Calculated properties

Compound; Symmetry; System; experiment; Theory; Result
Cu3Mn; Pmmm; on the lattice of Cu3Zn; -; RPBE; "average DOS within approximately ±0.2 eV of the Fermi level 0.542 states/eV per atom; average band velocity magnitude at EF 4.767 10⁵ m/s; degree of spin polarisation around EF -47.70 %; largest local magnetic moment (spin contribution) 3.400 μ_B"
Ge3N2; R3m; -; -; PET-MAD-S 1.6 (machine-learned potential); mean atomic volume 14.0 Å³/atom
C; -; atomically thin sheet, +2% uniaxial strain in its plane, at right angles to a shortest lattice vector; -; DFT-PBEsol; "average distance from each atom to its closest neighbor 1.427 Å; distance between the outermost atomic planes 0.000 Å; shortest bond length from C to its first coordination sphere 1.427 Å; longest C bond length in the first coordination shell 1.445 Å; in-plane strain perpendicular to the loading direction -0.345 %"
PbSi₅N₈; Pm; -; -; DFT-PBE; ΔEf -0.55 eV atom⁻¹
Co3Ni3Sn4S4; Cm; +1.6% biaxial strain in the (001) plane; -; DFT-PBEsol; "longest Ni bond length in the first coordination shell 2.188 Å; strain perpendicular to the (001) plane -1.473 %"
TaNbO₅; Pmm2; -; -; HSE06@PBE; calculated smallest valence-to-conduction band gap at the same k-point 4.547 eV
LiPbN; P4₂/mmc; at 6 GPa; -; r2SCAN+rVV10; calculated energy gap 0.00 eV
In₄SbAs₃; P4̄3m; -; -; DFT-PBE; incompressibility 45 GPa
SrPbTi2O6; Amm2; -3% biaxial strain in the (001) plane, other dimensions held; -; DFT-PBEsol; "hole conductivity effective mass (directional harmonic mean) 0.612 m_0; E(ε) − E(0) 30.75 meV per atom; ⟨σ∥⟩ (tension positive) -14.47 GPa"
AgCrS₂; R3m; -1.5% uniaxial strain along [1-100]; AgCrS2 (R3m): ordered moment 2.66 μB (for Cr, at 1.5 K, by neutron diffraction, on a powder); DFT-PBE; largest local magnetic moment (spin contribution) 3.206 μ_B
Ca2HfSnO6; I4/m; -; -; MACE-MPA-0 (machine-learned potential); lowest zone-center optical phonon frequency (negative if imaginary) -161.1 1/cm
LiMg2Pt; Fm-3m; -1% biaxial strain in the (111) plane; -; DFT-PBE; mean atomic volume 16.3 Å³/atom